Calculated properties

Compound; Symmetry; Case; Method; Remark; Result; experiment
WSSe; #187; -; PBE+D3(BJ); -; cell volume per atom 19 A^3/atom; -
Pb2InTaO6; #25; -; rev-vdW-DF2; -; electron effective mass 0.39 mₑ; -
SnCdSe2; -; 2D sheet, +1.5% uniaxial strain along the shortest lattice vector; GGA-PBE; -; electron effective mass 0.34 mₑ; -
BaNiP2O7; #2; -; PBE+U; -; largest on-site spin moment 1.810 μ_B; -
HfSi3O8; P3m1; -; GGA-PBEsol; -; computed band-gap energy 4.6 eV; -
half-Heusler LiMgBi; -; -; GGA-PBEsol; -; lowest optical phonon frequency at Γ (imaginary shown as negative) 200.5 1/cm; -
Nb2CN; #123; -; PW91; -; computed band-gap energy 0.0 eV; -
CoF2; #136; -4.5% biaxial strain parallel to (001); HSEsol; doubtful: the step to a band edge, which was taken from another method's bands, may not hold here; computed smallest valence-to-conduction band gap at the same k-point 4.712 eV; -
GdFeInO4; I4mm; -; PET-OMat-S (machine-learned potential); -; lowest optical phonon frequency at Γ (imaginary shown as negative) -46.29 1/cm; -
AgCo3InBi; #187; -; PET-OMat-S (machine-learned potential); without LO-TO splitting; ω_max(Γ) 211 1/cm; -
Ag2CuSn; P21/m; +4.5% biaxial strain in the (100) plane; LDA; -; cell volume per atom 17 A^3/atom; -
ScAg2Al; #225; -; GGA-PBE; -; "a 6.610 Å; calculated density 6.615 g/cc; mean nearest-neighbour (NN) spacing 2.862 Å"; a = 6.564 Å
ordered Hf0.5Zr0.5N; #123; -; GGA-PBE; "doubtful; without LO-TO splitting"; ω_max(Γ) 502 1/cm; -
BaPbHf2S6; #123; -; GGA-PBEsol; -; "calculated density 6.226 g/cc; mean nearest-neighbour (NN) spacing 2.658 Å; a 4.923 Å; c-axis lattice parameter 9.835 Å; average distance from the Hf site to its 6 nearest neighbors 2.461 Å"; -
zinc-blende HgO; -; -; MACE-MPA-0 (machine-learned potential); -; cell volume per atom 19 A^3/atom; HgO (Imm2): volume = 16.13 Å³/atom (diffraction)
Zr2Al; #140; -; GGA-PBEsol; -; formation energy -0.3 eV atom⁻¹; -
MgZn2O3; #8; +1.5% biaxial strain parallel to (001); HSE06@PBE; -; computed smallest valence-to-conduction band gap at the same k-point 3.413 eV; MgZn2O3 (alloy, P63mc): band gap = 3.99 eV (film, optical transmission)
anatase TiO2; I41/amd; -3% biaxial strain in the (100) plane; GGA-PBEsol; -; cell volume per atom 11 A^3/atom; unstrained TiO2 (I41/amd): volume = 11.17 Å³/atom (diffraction)
cubic PbTiO3; -; -; LDA; -; cell volume per atom 12 A^3/atom; PbTiO3 (P4mm): volume = 12.62 Å³/atom (298 K, diffraction)
NiIn3; Pm-3m; -; PET-OMat-S (machine-learned potential); -; lowest optical phonon frequency at Γ (imaginary shown as negative) -57.39 1/cm; -
AgOsCa2O6; #225; -; GGA-PBE; doubtful; largest on-site spin moment 0.915 μ_B; -
MgCuO2; #38; -; GGA-PBE; -; magnetization M 0.1 μB/atom; -
L10 FePd; #123; spin-restricted; r2SCAN+rVV10; -; near-Fermi-level density of states (DOS, window half-width ≈ 0.4 eV) 2.079 states/eV per atom; -
Ta3Si5; #123; pressure: 5 GPa; r²SCAN; -; change in cell volume -2.791 %; -
GeSe; -; 2D sheet, ε_biax = -1.5% in plane; GGA-PBEsol; -; valence band maximum below the vacuum level 4.0 eV; -
LuNbO4; P21; -; GGA-PBE; doubtful: it includes the strain energy of another functional's geometry; formation energy -3.1 eV atom⁻¹; -
wurtzite InSb; #186; -1% biaxial strain parallel to (0001); PET-OMAD-S (machine-learned potential); without LO-TO splitting; ω_max(Γ) 176 1/cm; unstrained InSb (zinc blende, F-43m): highest zone-centre phonon = 180 cm⁻¹ (Raman spectroscopy)
TiTaS2Te2; -; 2D sheet, ε_biax = +1% in plane; GGA-PBEsol; -; "mean nearest-neighbour (NN) spacing 2.543 Å; z_max − z_min of the atomic positions 3.759 Å; shortest Ta–neighbor distance in the first coordination shell 2.456 Å; d_max from Ta to its first coordination shell 2.456 Å"; -
monoclinic HfO2; P21/c; at 5 GPa; HSE06@PBE; -; computed smallest valence-to-conduction band gap at the same k-point 6.117 eV; HfO2 (monoclinic, P21/c) at ambient pressure: smallest direct gap = 5.61 eV (powder, 300 K, diffuse reflectance)
beta-Y2Si2O7; #12; -2% biaxial strain parallel to (100); HSE06@PBE; -; computed band-gap energy 6.5 eV; -
ordered Sn0.6Ge0.1Si0.3; #8; -; LAK; doubtful: it includes the strain energy of another functional's geometry; formation energy 0.2 eV atom⁻¹; -
ZrGeO4; #65; -; GGA-PBE; -; computed band-gap energy 1.4 eV; -